DFT results

Task: estimate the HSE06 result for CrRh2Te4 (001) (space group #12) (slab thickness = 11.8 Å).
Answer: calculated band-gap energy 0.0 eV

Task: estimate the PBEsol+DMFT result for Y2CrMoCSi2 (space group Cm).
Answer: calculated band-gap energy 0.0 eV

Q: What does HSE06 give for Cu2AlTeSe2 (110) (space group #36) (slab thickness = 11.9 Å)?
A: The calculated band-gap energy is 0.0 eV.

Task: estimate the HSE06 result for InBiSe2 (10-10) (space group #166) (slab thickness = 8.5 Å).
Answer: calculated band-gap energy 0.0 eV

Task: estimate the PBEsol result for the (100) surface of TaWO4 (space group Pmn21) (4.1 Å film).
Answer: calculated band-gap energy 0.0 eV

Task: estimate the r2SCAN+rVV10 result for Y8Cu3Au3Zn2 (space group #139).
Answer: calculated band-gap energy 0.0 eV

Q: What does HSE06 give for Ni3ZnAl2 (110) (space group #123) (slab thickness = 4.1 Å)?
A: The calculated band-gap energy is 0.0 eV.

Task: estimate the HSE06 result for MnFe3 (100) (space group #139) (slab thickness = 5.1 Å).
Answer: calculated band-gap energy 0.0 eV

Q: What does r2SCAN give for MoAlO4 (space group #65)?
A: The calculated band-gap energy is 0.0 eV.

Task: estimate the HSE12 result for Pb2Sn2SeTe3 (10-10) (space group #166) (slab thickness = 6.4 Å).
Answer: calculated band-gap energy 0.6 eV

Task: estimate the optB88-vdW result for MgInVCl6 (11-20) (space group #149) (slab thickness = 6.3 Å).
Answer: calculated band-gap energy 0.6 eV

Q: What does HISS give for Sr2Sb2Te (101) (space group #139) (slab thickness = 8.3 Å)?
A: The calculated band-gap energy is 0.7 eV.

Q: What does MS0 give for CaPbTeS (space group P4/mmm)?
A: The calculated band-gap energy is 0.7 eV.

Task: estimate the r2SCAN+rVV10 result for V7Cr (100) (space group #139) (slab thickness = 8.3 Å).
Answer: calculated band-gap energy 0.0 eV

Q: What does HISS give for Sc2HfNiCu2Al3 (space group #38)?
A: The calculated band-gap energy is 0.0 eV.

Q: What does LDA give for PuPd2Si2 (100) (space group #139) (slab thickness = 8.1 Å) (remark: not the ground state)?
A: The calculated band-gap energy is 0.0 eV.

Q: What does HSE06 give for Sr2HfPbO6 (010) (space group #14) (slab thickness = 11.8 Å)?
A: The calculated band-gap energy is 3.3 eV.

Q: What does PBEsol give for the (010) surface of Sc2InN3 (space group C2/c) (9.6 Å film)?
A: The calculated band-gap energy is 0.5 eV.

Task: estimate the LDA result for MgPbSSe (11-20) (space group #187) (slab thickness = 4.0 Å).
Answer: calculated band-gap energy 1.9 eV

Q: What does HSE06 give for Cs2TeCl4Br2 (100) (space group #139) (slab thickness = 3.8 Å)?
A: The calculated band-gap energy is 3.5 eV.

Q: What does HISS+SOC give for OII-HfO2 (010) (slab thickness = 9.9 Å)?
A: The calculated band-gap energy is 6.2 eV.
When bulk HfO2 (phase not stated) is measured, the band gap is 5.5 eV (approximate).

Task: estimate the HSE06 result for MgCdZn2Te4 (space group #42).
Answer: calculated band-gap energy 2.2 eV

Task: estimate the optB86b-vdW result for a sheet of Sn2PtS6 (space group C2/m) (1 layer).
Answer: calculated band-gap energy 1.5 eV

Q: What does HSE06 give for Cd4SnS5 (001) (space group #139) (slab thickness = 13.6 Å)?
A: The calculated band-gap energy is 0.0 eV.

Q: What does PBEsol give for L12 Pt3Sn (111) (space group #221) (slab thickness = 4.6 Å)?
A: The calculated band-gap energy is 0.0 eV.

Q: What does HSE06 give for Tl2Pb2Se3 (110) (space group #12) (slab thickness = 12.4 Å)?
A: The calculated band-gap energy is 1.5 eV.

Q: What does MS-B86bl give for the (101) surface of HfTa5Mo4 (space group P4/mmm) (12.6 Å film)?
A: The calculated band-gap energy is 0.0 eV.

Task: estimate the r2SCAN result for the (11-20) surface of PdNi6 (space group R-3m) (6.3 Å film).
Answer: calculated band-gap energy 0.0 eV

Task: estimate the r2SCAN+SOC result for Hf3RhS6 (11-20) (space group #148) (slab thickness = 9.1 Å).
Answer: calculated band-gap energy 0.0 eV

Q: What does HSE06 give for FeB4 (space group #194)?
A: The calculated band-gap energy is 0.0 eV.
As measured, FeB4 (Pnnm) has a band gap of 0 eV (a metal, no gap).

Q: What does GLLB-SC give for Sc2SbAsS6 (space group #6)?
A: The calculated band-gap energy is 1.2 eV.

Q: What does PBEsol give for SrSn2Te3 (space group #12) (remark: doubtful: it relaxed to a cell whose proportions differ from the given one's by over 8%)?
A: The calculated band-gap energy is 0.6 eV.